First-principles data

Within LDA, rhombohedral Zr3Mo3GaSn in R3, #146 (+2.25% [1-100] uniaxial strain) is found to have a volume of 17.6 Å³/atom.
Within PBE0, CdZnSe2 in P-4m2 is found to have a computed band gap of 2.31 eV. In experiments on CdZnSe2 (alloy, F-43m), the band gap is 2.1 eV (experimental value quoted from Adachi's 2009 compilation).
Within PET-MAD-S 1.6 (machine-learned potential), monoclinic Mg2Cd3STe4 in Cm, #8 (-0.8% [010] uniaxial strain) is found to have a volume of 32.1 Å³/atom.
monoclinic TaNiH in Cm, #8 (in the TaVH lattice) was studied in PBE, where its density of states within about 0.2 eV of the Fermi level equals 0.675 states/eV per atom and its mean Fermi velocity equals 3.254 10⁵ m/s.
trigonal Mg3Cd3SeTe5 in P3m1, #156 (shear strain of +1.5% between the [11-20] and [1-100] directions) was studied in PBE, where its mean distance to the nearest neighbour equals 2.789 Å, its shortest distance from Cd to its first shell of neighbours equals 2.691 Å and its longest distance from Cd to its first shell of neighbours equals 2.869 Å.
orthorhombic AlNbO4 in Cmmm, #65 was studied in MACE-MPA-0 (machine-learned potential) (remark: without LO-TO splitting), where its highest zone-center phonon frequency equals 781 cm-1.
Within PBE, a sheet of LuLaTe6 (+1.5% in-plane biaxial strain) (remark: doubtful) is found to have a density of states within about 0.2 eV of the Fermi level of 0.298 states/eV per atom.
WC-type NbN (uniaxially strained by +3% along [1-100], zero transverse strain) was studied in PBEsol, where its computed band gap equals 0.00 eV. Experimentally, unstrained NbN (Fm-3m) has a band gap of 0 eV (a metal, no gap).
α-Hg2MoO4 in C2/c, #15 was studied in r2SCAN+rVV10, where its volume equals 16.1 Å³/atom.
Within PBE, rhombohedral CuInO2 in R3m, #160 (+0.75% [11-20] uniaxial strain) is found to have a lattice constant a of 3.458 Å, a lattice constant c of 16.37 Å, a density of 6.131 g/cm³, a mean distance to the nearest neighbour of 2.063 Å, a shortest distance from In to its first shell of neighbours of 2.119 Å and a longest distance from In to its first shell of neighbours of 2.140 Å.
Within PBE, rhombohedral CaZrNP in R3m, #160 is found to have a density of states within about 0.2 eV of the Fermi level of 0.160 states/eV per atom and a mean Fermi velocity of 5.262 10⁵ m/s.
Within PBE+D3(BJ), Mo3ReS6Se2 in P3m1 (+4.5% biaxial strain in the (0001) plane, other dimensions held) is found to have a mean distance to the nearest neighbour of 2.444 Å, a shortest distance from S to its first shell of neighbours of 2.383 Å and a longest distance from S to its first shell of neighbours of 2.438 Å.
Within MS2, VNbO4 in I-4m2 (no spin) is found to have a volume of 11.0 Å³/atom.
tetragonal LaRu2Si2 in I4/mmm, #139 was studied in r2SCAN, where its density of states within about 0.2 eV of the Fermi level equals 0.400 states/eV per atom.
Within WC, In6As5Sb in Cm is found to have a formation energy of -0.16 eV/atom.
Within LDA, trigonal AuBiTe2 in P3m1, #156 is found to have a density of states within about 0.2 eV of the Fermi level of 0.231 states/eV per atom and a mean Fermi velocity of 4.382 10⁵ m/s.
SnGe in F-43m was studied in LDA, where its transverse speed of sound in a polycrystal equals 2.525 km/s and its elastic Debye temperature equals 276.6 K.
Within PBE, rhombohedral ordered MgS0.5Se0.5 in R3m, #160 is found to have a volume of 25.5 Å³/atom.
Within PBEsol, 51R-SiC ((0001) biaxial strain, ε = -1%) is found to have a strain normal to the (0001) plane of 0.219 %.
L12 LaSn3 in Pm-3m, #221 (uniaxially strained by +2.25% along [001], zero transverse strain) was studied in r2SCAN (remark: without LO-TO splitting), where its highest zone-center phonon frequency equals 136 cm-1.
hexagonal LaCrGe3 in P63/mmc, #194 (+1.5% [11-20] uniaxial strain) was studied in PBE, where its net magnetic moment equals 0.26 μB/atom. In experiments on unstrained LaCrGe3 (hexagonal, P63/mmc), the saturation moment per atom is 0.25 μB.
Mg3Al2S6 in R3 was studied in LAK (remark: doubtful: it includes the strain energy of another functional's geometry), where its formation energy equals -1.51 eV/atom.
In4AlN3Sb2 in Cm was studied in PET-OMat-S (machine-learned potential) (remark: doubtful: it relaxed to a cell whose proportions differ from the given one's by over 8%), where its volume equals 21.0 Å³/atom.
ScLi2 in I4/mmm (on the lattice of ScAg2) was studied in PW91, where its lowest optical phonon at the zone centre (negative if imaginary) equals 290.0 cm⁻¹.
Within BLYP, tetragonal ordered CdTe0.5S0.5 in P-4m2, #115 (remark: without LO-TO splitting) is found to have a highest zone-center phonon frequency of 205 cm-1.
Within PBEsol, rhombohedral Ba2BiTaO6 (remark: doubtful) is found to have a hole mass (harmonic mean over directions) of 0.412 m_e.
orthorhombic RuWO5 in Amm2, #38 ((100) biaxial strain, ε = -1.5%) was studied in r2SCAN, where its density of states at the Fermi level equals 0.245 states/eV per atom.
Within PBE+D3(BJ), trigonal SnSTe in P3m1, #156 (pressurized to 2 GPa) is found to have a density of states within about 0.4 eV of the Fermi level of 0.404 states/eV per atom.
Within r2SCAN, monoclinic MgCd4Zn3O8 in Pm, #6 is found to have a shortest distance from Zn to its first shell of neighbours of 1.960 Å and a longest distance from Zn to its first shell of neighbours of 2.003 Å.
Sr3ZrHfTiO9 in Amm2 (+1.5% biaxial strain in the (100) plane) was studied in r2SCAN, where its volume equals 13.7 Å³/atom.
Within r2SCAN, cubic Fe3O4 is found to have a net magnetic moment of 0.57 μB/atom. Experiment gives Fe3O4 (Fd-3m) a saturation moment per atom of 0.6 μB (spinel, from saturation magnetisation).
Within MACE-MPA-0 (machine-learned potential), Ta2MoN3 in P3 (remark: without LO-TO splitting) is found to have a highest zone-center phonon frequency of 488 cm-1.